Simulation summary

Q: What does WC give for BaAgO2 [P4/mmm]?
A: The DOS within ~0.2 eV of EF is 0.198 states/eV per atom and the mean magnitude of the group velocity on the Fermi surface is 6.859 10⁵ m/s.

Q: What does r2SCAN+D3(BJ)-ATM+SOC give for ZnYSi [I41md, no. 109] (at the lattice parameters of LaZnSi)?
A: The DOS within ~0.2 eV of EF is 0.403 states/eV per atom.

Q: What does r2SCAN+rVV10 give for FeCo2Pt [P4/mmm]?
A: The DOS within ~0.2 eV of EF is 0.709 states/eV per atom, the mean magnitude of the group velocity on the Fermi surface is 4.188 10⁵ m/s, the spin polarization near EF is -66.27 % and the largest single-site spin moment (m_max) is 3.117 Bohr magnetons.

Task: estimate the r2SCAN meta-GGA result for SrCr2C2 [I4/mmm] (-0.5% biaxial strain in the (001) plane).
Answer: DOS within ~0.2 eV of EF 0.488 states/eV per atom, spin polarization near EF 25.80 %, largest single-site spin moment (m_max) 1.798 Bohr magnetons, E_strain 0.485 meV per atom and ⟨σ∥⟩ (tension positive) -0.516 GPa

Q: What does r2SCAN meta-GGA give for ZnNiLa2 [Amm2, no. 38] (at 3 GPa)?
A: The DOS within ~0.2 eV of EF is 0.916 states/eV per atom and the mean magnitude of the group velocity on the Fermi surface is 2.585 10⁵ m/s.

Q: What does r2SCAN-L give for InSbSe4 [C2/m, no. 12]?
A: The DOS within ~0.2 eV of EF is 0.325 states/eV per atom.

Q: What does HSE06 hybrid DFT give for Al3Ni2W [P4/mmm, no. 123]?
A: The DOS within ~0.2 eV of EF is 0.251 states/eV per atom.

Q: What does HSE06 hybrid DFT give for Ga2Cu2Ge [P-3m1, no. 164]?
A: The DOS within ~0.2 eV of EF is 0.280 states/eV per atom.

Q: What does GGA-PBEsol give for GaPt2Ag4Ge [P-6m2, no. 187]?
A: The DOS within ~0.2 eV of EF is 0.427 states/eV per atom.

Task: estimate the WC result for Hf2N [P-3m1, no. 164].
Answer: DOS within ~0.2 eV of EF 0.812 states/eV per atom and mean magnitude of the group velocity on the Fermi surface 3.044 10⁵ m/s

Q: What does WC give for InMnCo2 [Fm-3m, no. 225]?
A: The DOS within ~0.2 eV of EF is 0.993 states/eV per atom, the mean magnitude of the group velocity on the Fermi surface is 1.904 10⁵ m/s, the spin polarization near EF is 12.49 % and the largest single-site spin moment (m_max) is 2.950 Bohr magnetons.

Task: estimate the GGA-PBEsol result for MgYCu2 [P63/mmc].
Answer: DOS within ~0.2 eV of EF 0.760 states/eV per atom, Hill-averaged shear modulus GH 32.85 GPa, VRH Young's modulus 86.42 GPa, elastic stiffness coefficient c11 117.2 GPa, elastic stiffness coefficient c12 59.31 GPa and elastic stiffness coefficient c13 55.31 GPa

Task: estimate the rev-vdW-DF2 result for TaZr2HfN4 [P3m1, no. 156].
Answer: DOS within ~0.2 eV of EF 0.342 states/eV per atom

Q: What does r2SCAN+rVV10 give for 1T-SiTe2?
A: The DOS within ~0.2 eV of EF is 0.403 states/eV per atom and the mean magnitude of the group velocity on the Fermi surface is 5.201 10⁵ m/s.

Task: estimate the DFT-LDA result for Nb3TiTa2 [R-3m, no. 166] (at the lattice parameters of Ta2Nb3V).
Answer: DOS within ~0.2 eV of EF 1.227 states/eV per atom

Task: estimate the HSE06 hybrid DFT result for Rh2YCa [Fm-3m, no. 225] (at the lattice parameters of CaYPt2).
Answer: DOS within ~0.2 eV of EF 0.298 states/eV per atom and mean magnitude of the group velocity on the Fermi surface 9.001 10⁵ m/s

Task: estimate the optB88-vdW result for Al2CaSb2 [R-3m, no. 166].
Answer: DOS within ~0.2 eV of EF 0.032 states/eV per atom

Q: What does r2SCAN meta-GGA give for GaSi5 [P-3m1, no. 164]?
A: The DOS within ~0.2 eV of EF is 0.398 states/eV per atom, the ħω_p (directional average) is 13.57 eV, the intraband plasma frequency ωp (E ∥ ab) is 14.32 eV, the ωp ∥ c is 11.94 eV, the direction-averaged resistivity scaling figure of merit (ρ0λ) is 4.452 10⁻¹⁶ Ω m² and the in-plane ρ0 × λ (⊥ c) is 4.032 10⁻¹⁶ Ω m².

Q: What does GGA-PBEsol give for La2Rh4CuNiB2 [I4/mmm]?
A: The DOS within ~0.2 eV of EF is 0.474 states/eV per atom, the elastic stiffness coefficient c11 is 266.2 GPa, the elastic stiffness coefficient c12 is 152.0 GPa, the elastic stiffness coefficient c13 is 101.2 GPa, the elastic stiffness coefficient c33 is 264.7 GPa and the elastic stiffness coefficient c44 is -2.01 GPa.

Q: What does DFT-LDA give for Ni3Sr [R-3m, no. 166]?
A: The DOS within ~0.2 eV of EF is 0.976 states/eV per atom and the mean magnitude of the group velocity on the Fermi surface is 2.745 10⁵ m/s.

Q: What does BEEF-vdW give for SnNb2Ti [P42/mmc, no. 131]?
A: The DOS within ~0.2 eV of EF is 1.665 states/eV per atom.

Q: What does HISS give for Y3SeS2 [P-3m1]?
A: The DOS within ~0.2 eV of EF is 0.413 states/eV per atom.

Q: What does r2SCAN meta-GGA give for In2PdIrMg4 [P-6m2, no. 187] (at the lattice parameters of Mg4IrNiIn2)?
A: The DOS within ~0.2 eV of EF is 0.473 states/eV per atom.

Q: What does GGA-PBEsol give for CuAuSrGe2 [I-4m2, no. 119] (+2.25% (001) biaxial strain)?
A: The DOS within ~0.2 eV of EF is 0.320 states/eV per atom, the E_strain is 7.399 meV per atom and the ⟨σ∥⟩ (tension positive) is 2.640 GPa.

Q: What does DFT-LDA give for La6In2NO [Fm-3m] (remark: doubtful)?
A: The DOS within ~0.2 eV of EF is 0.530 states/eV per atom.

Task: estimate the DFT-LDA result for Mn3Ga [Fm-3m].
Answer: DOS within ~0.2 eV of EF 1.161 states/eV per atom, mean magnitude of the group velocity on the Fermi surface 1.649 10⁵ m/s, spin polarization near EF 81.53 % and largest single-site spin moment (m_max) 1.965 Bohr magnetons
Experimentally, Mn3Ga (I4/mmm) has an ordered moment of 2 μB (powder, for Mn, neutron diffraction).

Q: What does vdW-DF3-opt2 give for InCu3Ba [I4mm, no. 107]?
A: The DOS within ~0.2 eV of EF is 0.426 states/eV per atom.

Q: What does HSEsol give for rock-salt ZrN (+1.2% [001] uniaxial strain)?
A: The DOS within ~0.2 eV of EF is 0.275 states/eV per atom, the mean magnitude of the group velocity on the Fermi surface is 12.06 10⁵ m/s, the E_strain is 3.155 meV per atom and the applied uniaxial stress (σ > 0 for tension) is 6.867 GPa.

Task: estimate the WC result for Zn2Ag2LaMg [P-3m1, no. 164].
Answer: DOS within ~0.2 eV of EF 0.688 states/eV per atom

Q: What does rSCAN give for AlCu3 [I4/mmm, no. 139]?
A: The DOS within ~0.2 eV of EF is 0.299 states/eV per atom and the mean magnitude of the group velocity on the Fermi surface is 10.18 10⁵ m/s.

Q: What does GGA-PBEsol give for ZnTa5 [P-62m, no. 189]?
A: The DOS within ~0.2 eV of EF is 1.328 states/eV per atom.

Task: estimate the DFT-LDA result for InZrHf2C [P4/mmm, no. 123].
Answer: DOS within ~0.2 eV of EF 0.487 states/eV per atom